ordered Mg0.25Zn0.75Te in I-42m
functional: HSE06@PBE
calculated lowest direct bandgap: 2.340 eV
observed: Mg0.25Zn0.75Te (alloy, F-43m): band gap 2.4 eV (UV-vis-NIR transmittance)

ordered Sc0.8In0.2N in C2/m
functional: HSE03
calculated lowest direct bandgap: 2.186 eV

ordered W0.75Mo0.25Se2 in P-6m2
functional: DFT-HSE06
calculated lowest direct bandgap: 1.734 eV

Hf2ZrSe6 in P-31m, under 3 GPa pressure
functional: DFT-HSE06
calculated lowest direct bandgap: 1.715 eV

HgBr (mercurous bromide) in I4/mmm, uniaxially strained by -0.8% along [100]
functional: HSE06@PBE
calculated lowest direct bandgap: 3.349 eV

TaNb2VO10 in Pm, +2% [010] uniaxial strain, lateral dimensions fixed
functional: HSEsol
calculated lowest direct bandgap: 3.084 eV

BiSbSe3, 2D form, ε_biax = +4.8% in plane
functional: DFT-r2SCAN
calculated lowest direct bandgap: 1.085 eV

WMoSSe3 in P3m1, uniaxially strained by +1% along [11-20]
functional: PBE+D3(BJ)
calculated lowest direct bandgap: 0.982 eV

GeSiO4 in F-43m
functional: HSE06@PBE
calculated lowest direct bandgap: 5.948 eV

PbGaAlTe4 in I222
functional: HSE06@PBE
remark: doubtful
calculated lowest direct bandgap: 1.613 eV

K3BiO3 in P2_13, (111) biaxial strain, ε∥ = -2.25%, ε⊥ = 0
functional: DFT-PBEsol
calculated lowest direct bandgap: 3.387 eV

rock-salt lead telluride in Fm-3m
functional: B3LYP
calculated lowest direct bandgap: 1.754 eV
observed: smallest direct gap 0.32 eV (rocksalt, 300 K, direct)

CdZnGa4O8 in C2/m, +1% biaxial strain in the (001) plane, other dimensions held
functional: DFT-PBE
calculated lowest direct bandgap: 0.661 eV

AgCuGa2Se4 in I-4
functional: DFT-HSE06
calculated lowest direct bandgap: 1.251 eV

SnSrHf2O6 in Amm2
functional: PBE0@PBE
calculated lowest direct bandgap: 5.236 eV

Y2Al3N5 in R-3m
functional: DFT (LDA)
calculated lowest direct bandgap: 1.476 eV

Li3AlAs2Mo2O14 in P-1, -1.2% uniaxial strain along [001]
functional: BLYP
calculated lowest direct bandgap: 2.837 eV

diamond-cubic Ge in Fd-3m
functional: DFT (LDA)
calculated lowest direct bandgap: 0.302 eV

TiO2 (titanium dioxide) in P6_222, under biaxial strain of -1.5% in the (11-20) plane
functional: DFT-HSE06
calculated lowest direct bandgap: 5.223 eV
observed: unstrained TiO2 (anatase, I41/amd): smallest direct gap 3.98 eV (experiment quoted from earlier work)

SbI3 (antimony triiodide), 2D form
functional: HSE06@PBE
calculated lowest direct bandgap: 3.000 eV

ScTaO4 (scandium tantalate) in Cmmm, under biaxial strain of -2.4% in the (001) plane
functional: PBE0
calculated lowest direct bandgap: 4.886 eV

HfSnS4 in P-3m1, under 0.5 GPa pressure
functional: LDA+SOC
calculated lowest direct bandgap: 1.422 eV

wurtzite-derived zinc silicon nitride, under biaxial strain of +2.4% in the (010) plane
functional: HSE06@PBE
calculated lowest direct bandgap: 4.790 eV

MgCo2O4 in Pmmn, -3.6% biaxial strain in the (100) plane
functional: DFT-r2SCAN
calculated lowest direct bandgap: 1.420 eV

GeS (germanium monosulfide), 2D form, uniaxial strain of +1.6% in the sheet plane, transverse to the shortest primitive vector, no Poisson relaxation
functional: DFT-PBEsol
calculated lowest direct bandgap: 1.475 eV

Sr2AgGaO4 in P4/mmm
functional: HSE06@PBE
calculated lowest direct bandgap: 3.259 eV

Ca2SnS4 in Ama2
functional: HSE06@PBE
calculated lowest direct bandgap: 3.486 eV

cubic zirconia in Fm-3m
functional: DFT-PBE
calculated lowest direct bandgap: 3.828 eV
observed: ZrO2 (monoclinic, P21/c): smallest direct gap 5.3 eV (electron energy loss spectroscopy)

ordered Sn0.5Si0.5C in P-4m2, under biaxial strain of -0.5% in the (100) plane
functional: HSE06@PBE
calculated lowest direct bandgap: 2.847 eV

CdMgTe2 in P3m1, +0.8% biaxial strain in the (0001) plane
functional: DFT-PBE
calculated lowest direct bandgap: 1.359 eV

wurtzite magnesium telluride, under biaxial strain of -0.5% in the (0001) plane
functional: DFT-HSE06
calculated lowest direct bandgap: 3.146 eV
observed: unstrained MgTe (β, wurtzite, P63mc): band gap 3.49 eV (direct)

PbZrO3 (lead zirconate) in I4/m
functional: MS2
calculated lowest direct bandgap: 2.446 eV